Computed values

| Formula | Symmetry | Theory | Remark | Result | measured |
|---|---|---|---|---|---|
| SrPb2O3 (strontium lead oxide) | Pnma | HSE06+D3 | - | calculated least direct gap 2.61 eV; calculated band gap with spin-orbit coupling 2.51 eV; density 7.79 g/cm³; energy above competing phases 19 meV/atom | - |
| rock salt calcium monotelluride | Fm-3m | PBE0 | - | calculated least direct gap 4.22 eV; calculated band gap with spin-orbit coupling 2.68 eV; density 4.29 g/cm³; energy above competing phases -965 meV/atom | optical gap 4.1 eV, density 4.33 g/cm³ (B1) |
| Ca2Bi2O2Se3 | C2/m | HSE06 hybrid DFT | - | calculated least direct gap 1.54 eV | - |
| Y(OH)S | Pnma | r2SCAN meta-GGA | - | calculated least direct gap 2.88 eV | - |
| langasite-type barium tantalum gallium silicate | - | HSE06 hybrid DFT | - | calculated least direct gap 5.74 eV; density 5.46 g/cm³; energy above competing phases -17 meV/atom | - |
| ilmenite CdSnO3 | R-3 | r²SCAN+U | - | calculated least direct gap 1.90 eV | band gap 3.07 eV (ilmenite) |
| CdAlON | Pca21 | HSE06 hybrid DFT | - | calculated least direct gap 2.46 eV; density 5.54 g/cm³; energy above competing phases 247 meV/atom | - |
| LaZnSbO | P4/nmm | HSE06 hybrid DFT | - | calculated least direct gap 0.59 eV | - |
| GaAl2P3 (gallium aluminum phosphide) | P3m1 | HSE06 hybrid DFT | - | calculated least direct gap 3.02 eV | - |
| Mg5CdO6 | C2/m | HSE06 hybrid DFT | - | calculated least direct gap 5.01 eV | - |
| Ag2CdGeS4 | Pmn21 | HSE06 hybrid DFT | - | calculated least direct gap 1.76 eV; calculated band gap with spin-orbit coupling 1.75 eV | Ag2CdGeS4 (Pna21): optical gap 2.32 eV (at an unstated temperature, by diffuse reflectance spectroscopy) |
| dysprosium orthoaluminate perovskite | - | HSE06 hybrid DFT | 4f levels left out | calculated least direct gap 7.45 eV | - |
| Mg2CdZn2Te5 (magnesium cadmium zinc telluride) | I-4m2 | HSE06 hybrid DFT | - | calculated least direct gap 2.26 eV; calculated band gap with spin-orbit coupling 1.97 eV | - |
| ditin trioxide | R-3 | HSE06 hybrid DFT | - | calculated least direct gap 3.51 eV | - |
| LuSF | R-3m | HSE06 hybrid DFT | - | calculated least direct gap 4.35 eV; density 6.74 g/cm³; energy above competing phases 22 meV/atom | LuSF (hexagonal β, P63/mmc): density 6.73 g/cm³ (X-ray density) |
| MgZnS2 | Pna21 | r2SCAN meta-GGA | - | calculated least direct gap 3.49 eV | - |
| LaAuO3 (lanthanum gold oxide) | Pbcm | HSE06 hybrid DFT | - | calculated least direct gap 3.58 eV; density 8.46 g/cm³; energy above competing phases -54 meV/atom | - |
| BiInS2 (bismuth indium sulfide) | P21/m | HSE06 hybrid DFT | - | calculated least direct gap 0.25 eV | - |
| BaSrGdBiO6 | P-1 | HSE06 hybrid DFT | - | calculated least direct gap 3.78 eV; calculated band gap with spin-orbit coupling 3.54 eV | - |
| Ca3Ga3N5 | P-1 | HSE06 hybrid DFT | - | calculated least direct gap 2.92 eV | - |
| NaSi2N3 | Cmc21 | HSE06 hybrid DFT | - | calculated least direct gap 5.84 eV; density 3.19 g/cm³; energy above competing phases -126 meV/atom | - |
| cerous phosphate | P6222 | HSE06 hybrid DFT | - | calculated least direct gap 4.72 eV | - |
| SrSc2S4 | Pnma | HSE06 hybrid DFT | - | calculated least direct gap 2.33 eV | - |
| lithium trichlorostannate | R3c | HSE06 hybrid DFT | - | calculated least direct gap 4.74 eV | - |
| Mg5CdS6 (magnesium cadmium sulfide) | P31m | HSE06 hybrid DFT | - | calculated least direct gap 4.07 eV; density 2.55 g/cm³; energy above competing phases 11 meV/atom | - |
| Ag2CdGeTe2Se2 | C2 | HSE06 hybrid DFT | - | calculated least direct gap 0.72 eV | - |
| InSbTe3 | R3m | HSE06 hybrid DFT | - | calculated least direct gap 0.69 eV | - |
| ThGeO4 | I41/a | HSE06 hybrid DFT | - | calculated least direct gap 6.13 eV; calculated band gap with spin-orbit coupling 6.07 eV; density 8.05 g/cm³; energy above competing phases 18 meV/atom | density 8.05 g/cm³ (scheelite (α), X-ray density) |
| Ba3Mo2O7 (barium molybdenum oxide) | I4/mmm | HSE06 hybrid DFT | - | calculated least direct gap 1.44 eV | - |
| Si2Te | Cmcm | HSE06 hybrid DFT | - | calculated least direct gap 0.17 eV; density 3.74 g/cm³; energy above competing phases 68 meV/atom | - |
| Rb2CuBr5 (rubidium copper bromide) | I4mm | HSE06 hybrid DFT | - | calculated least direct gap 0.97 eV | - |
| AgCuZnSnTe4 | I-4 | HSE06 hybrid DFT | - | calculated least direct gap 0.63 eV | - |